{"compound": "Ti2Ru4Ni2Al3Si", "space_group": "I4mm", "method": "DFT-PBEsol", "V/N [Å3/atom]": 13.0}
{"compound": "Cu2RhAl3", "space_group": "P4/mmm", "method": "AM05", "V/N [Å3/atom]": 13.0}
{"compound": "ordered Hf0.5Zr0.5N", "space_group": "C2/m", "system": "under biaxial strain of +1% in the (001) plane", "method": "DFT (r2SCAN)", "V/N [Å3/atom]": 11.9}
{"compound": "Ta4Ir5As5", "space_group": "I-4", "method": "MACE-MPA-0+D3(BJ) (machine-learned potential)", "V/N [Å3/atom]": 18.8}
{"compound": "Ni2Ag2In5Bi", "space_group": "P3m1", "system": "at 0.5 GPa", "method": "PET-OMat-S (machine-learned potential)", "V/N [Å3/atom]": 21.6}
{"compound": "Mg2Al2CdS6", "space_group": "C2/m", "method": "DFT (r2SCAN)", "V/N [Å3/atom]": 18.5}
{"compound": "PbGeSi", "space_group": "P-3m1", "system": "under biaxial strain of -2.4% in the (0001) plane", "method": "PET-MAD-S 1.6 (machine-learned potential)", "V/N [Å3/atom]": 25.7}
{"compound": "VPt3", "space_group": "Pm-3m", "system": "at 1.5 GPa", "lab value": "VPt3 (Pm-3m) at ambient pressure: volume 14.59 Å³/atom (diffraction)", "method": "DFT-PBEsol", "V/N [Å3/atom]": 14.4}
{"compound": "alpha-SnS", "space_group": "Pnma", "system": "+0.8% biaxial strain in the (001) plane", "lab value": "unstrained SnS (Pnma): volume 24.19 Å³/atom (diffraction)", "method": "DFT-PBEsol", "remark": "doubtful: it relaxed to a cell whose proportions differ from the given one's by over 8%", "V/N [Å3/atom]": 23.6}
{"compound": "Sc3Rh2Pt", "space_group": "P4/mmm", "system": "-1% biaxial strain in the (001) plane", "method": "hybrid DFT (HSE06)", "remark": "doubtful: the k-mesh, or the interpolation on it, may be too coarse", "V/N [Å3/atom]": 16.7}
{"compound": "AuSn4InSb4", "space_group": "P2", "method": "PET-OMAD-S (machine-learned potential)", "V/N [Å3/atom]": 26.4}
{"compound": "Ti3MnPd4", "space_group": "P4/mmm", "system": "under biaxial strain of -1.6% in the (001) plane", "method": "PET-OMat-S (machine-learned potential)", "V/N [Å3/atom]": 14.9}
{"compound": "NbAu4", "space_group": "R-3m", "method": "hybrid DFT (HSE06)", "V/N [Å3/atom]": 17.5}
{"compound": "EuCo4P3", "space_group": "P4/mmm", "system": "under biaxial strain of +1% in the (001) plane", "method": "SevenNet-l3i5 (machine-learned potential)", "V/N [Å3/atom]": 14.1}
{"compound": "Ni6In2SnSb", "space_group": "P-6m2", "method": "DFT-PBEsol", "V/N [Å3/atom]": 15.2}
{"compound": "Li4UO5", "space_group": "I4/m", "method": "hybrid DFT (HSE06)", "V/N [Å3/atom]": 9.9}
{"compound": "C4H7BrClNS2", "space_group": "Cc", "system": "at 0.5 GPa", "method": "HSE06+D3", "V/N [Å3/atom]": 12.8}
{"compound": "VPd6In", "space_group": "P4/mmm", "system": "at 10 GPa", "method": "MACE-MPA-0 (machine-learned potential)", "V/N [Å3/atom]": 14.9}
{"compound": "ordered Sn0.5Ge0.5P", "space_group": "I-42d", "method": "optB88-vdW", "V/N [Å3/atom]": 24.2}
{"compound": "AgHSe", "space_group": "Cc", "method": "DFT (r2SCAN)", "remark": "doubtful: it relaxed to a cell whose proportions differ from the given one's by over 8%", "V/N [Å3/atom]": 20.0}
{"compound": "C20H12Br2N4O4", "space_group": "Cc", "method": "rVV10", "V/N [Å3/atom]": 10.9}
{"compound": "ScBN2", "space_group": "C2/m", "method": "r2SCAN+rVV10", "V/N [Å3/atom]": 9.2}
{"compound": "NaAc2OsSe6", "space_group": "Fm-3m", "method": "DFT (r2SCAN)", "V/N [Å3/atom]": 25.6}
{"compound": "Fe2Ni", "space_group": "Cmcm", "method": "MEAM (force field)", "remark": "doubtful: it relaxed to a cell whose proportions differ from the given one's by over 8%", "V/N [Å3/atom]": 11.6}